hexagonal MoN (space group P6_3/mmc), +1% axial strain in the [0001] direction
functional: HSE12s
minimum optical phonon frequency ω_min at the Γ point (imaginary modes negative): 124.5 cm-1

hexagonal Cu5Mg (space group P6/mmm)
functional: DFT (PBEsol)
elastic modulus C33: 236.2 GPa
elastic modulus C44: 46.46 GPa
direction-averaged Drude plasma frequency: 6.864 eV
bare in-plane plasma frequency ωp,ab: 6.384 eV
intraband plasma energy for polarisation parallel to the c axis: 7.735 eV
(ρλ)_avg over directions: 9.235 10⁻¹⁶ Ω m²

orthorhombic MoCr3W2 (space group Amm2)
functional: MACE-MPA-0 (machine-learned potential)
remark: without LO-TO splitting
highest-frequency Γ mode without LO–TO splitting: 285 cm-1

HfV2InC (space group P4/mmm)
functional: hybrid DFT (HSE06)
V/N: 14.8 A^3/atom

tetragonal AlIn4Sb5 (space group I-4)
functional: DFT (r2SCAN)
calculated bandgap energy: 0.42 eV

trigonal Zn3BeTe4 (space group P3m1)
functional: hybrid DFT (HSE06)
calculated bandgap energy: 2.55 eV

trigonal Zn3HgMg2O6 (space group P3m1)
functional: SevenNet-l3i5 (machine-learned potential)
minimum optical phonon frequency ω_min at the Γ point (imaginary modes negative): 25.71 cm-1

orthorhombic Al6Ir2CoTi3 (space group Cmmm), pressure: 15 GPa
functional: DFT (r2SCAN)
lattice parameter along the a axis: 3.986 angstrom
cell parameter along the b axis: 11.95 angstrom
lattice constant c: 6.729 angstrom
density: 7.761 g cm⁻³
average nearest-neighbour interatomic distance: 2.524 angstrom
shortest Ir–X distance (X in the first shell): 2.465 angstrom

monoclinic GeSi3C6 (space group Cm), pressure: 10 GPa
functional: r²SCAN+SOC
N(E) within ~0.2 eV of EF: 0.138 states/eV per atom

Nb3Si2 (space group P4/mbm)
functional: DFT (r2SCAN)
N(E) within ~0.2 eV of EF: 0.599 states/eV per atom

Sc2SbO2 (space group I4/mmm)
functional: DFT (PBEsol)
bulk resistivity × MFP, c direction: 2238 10⁻¹⁶ Ω m²

Ta4W (space group R-3m)
functional: DFT (r2SCAN)
density: 17.19 g cm⁻³
average nearest-neighbour interatomic distance: 2.790 angstrom
lattice parameter along the a axis: 4.627 angstrom
lattice constant c: 14.19 angstrom
average W-site bond length (8 nearest neighbors): 2.808 angstrom

AgAlS2 (space group Pna21), at 6 GPa
functional: DFT (r2SCAN)
change in cell volume: -7.337 %

tetragonal MoWNbTa (space group I4/mmm)
functional: hybrid DFT (HSE06)
N(E) within ~0.2 eV of EF: 0.589 states/eV per atom

orthorhombic TaAgCs2Se4 (space group Fddd), +1% axial strain in the [010] direction
functional: DFT (PBEsol)
E_strain: 0.167 meV/atom
uniaxial stress (tension positive): 0.157 GPa

β-InSe, -1% axial strain in the [11-20] direction
functional: DFT (LDA)
remark: without LO-TO splitting
highest-frequency Γ mode without LO–TO splitting: 233 cm-1
experiment: unstrained InSe (P63/mmc): highest zone-centre phonon = 226.7 cm⁻¹ (single crystal, Raman)

trigonal Al7Ag2 (space group P-31m)
functional: MS-B86bl
calculated bandgap energy: 0.00 eV

monoclinic PtS2Cl2 (space group C2/m), +1.6% axial strain in the [010] direction
functional: r²SCAN+D3(BJ)
E_strain: 1.765 meV/atom
uniaxial stress (tension positive): 1.691 GPa

trigonal Mg2STe (space group P3m1), pressure: 4 GPa
functional: DFT (r2SCAN)
lattice parameter along the a axis: 4.183 angstrom
lattice constant c: 6.789 angstrom
density: 3.362 g cm⁻³
average nearest-neighbour interatomic distance: 2.480 angstrom
shortest S–X distance (X in the first shell): 2.392 angstrom
distance from sulfur to the furthest atom in its first coordination sphere: 2.476 angstrom

triclinic HgCd3MgO5 (space group P1)
functional: DFT (r2SCAN)
average nearest-neighbor distance around Hg (CN = 4): 2.270 angstrom

orthorhombic PbSi5C6 (space group Pmm2)
functional: DFT (PBEsol)
bulk modulus B0: 197 GPa

Mn2C (space group I4/mcm)
functional: hybrid DFT (HSE06)
remark: doubtful: it relaxed to a cell whose proportions differ from the given one's by over 8%
magnetization M: 2.27 μ_B/atom

hexagonal SrLiAs (space group P6_3/mmc)
functional: HSE03
calculated bandgap energy: 1.73 eV

tetragonal HfCu2MgTe4 (space group I-42m)
functional: r²SCAN+D3(BJ)
minimum optical phonon frequency ω_min at the Γ point (imaginary modes negative): 43.44 cm-1

rhombohedral Pb4SSeTe2 (space group R3m)
functional: AM05
remark: doubtful: it includes the strain energy of another functional's geometry
E_f: -0.28 eV atom⁻¹

trigonal Ti3TaC2N2 (space group P3m1)
functional: PET-OMAD-S (machine-learned potential)
minimum optical phonon frequency ω_min at the Γ point (imaginary modes negative): 103.6 cm-1

HfZrPtS6 (space group P3m1), +0.75% biaxial strain in the (0001) plane
functional: DFT (LDA)
calculated minimum direct band gap: 1.127 eV

tetragonal TlBa2SbO6 (space group I4/m), pressure: 12 GPa
functional: DFT (r2SCAN)
minimum optical phonon frequency ω_min at the Γ point (imaginary modes negative): 62.64 cm-1

orthorhombic Lu2SSe2 (space group Immm)
functional: DFT (LDA)
E_f: -1.91 eV atom⁻¹

orthorhombic MoYN3 (space group Ama2), +1.5% biaxial strain parallel to (010), zero out-of-plane strain
functional: hybrid DFT (HSE06)
calculated bandgap energy: 1.95 eV

tetragonal NiMoZrHf (space group P4mm)
functional: r²SCAN+rVV10
N(E) within ~0.4 eV of EF: 0.812 states/eV per atom

BeZn2Te3 (space group P3m1)
functional: hybrid DFT (HSE06)
lattice parameter along the a axis: 4.225 angstrom
lattice constant c: 10.39 angstrom
density: 5.404 g cm⁻³
average nearest-neighbour interatomic distance: 2.547 angstrom
shortest Te–X distance (X in the first shell): 2.433 angstrom
distance from tellurium to the furthest atom in its first coordination sphere: 2.652 angstrom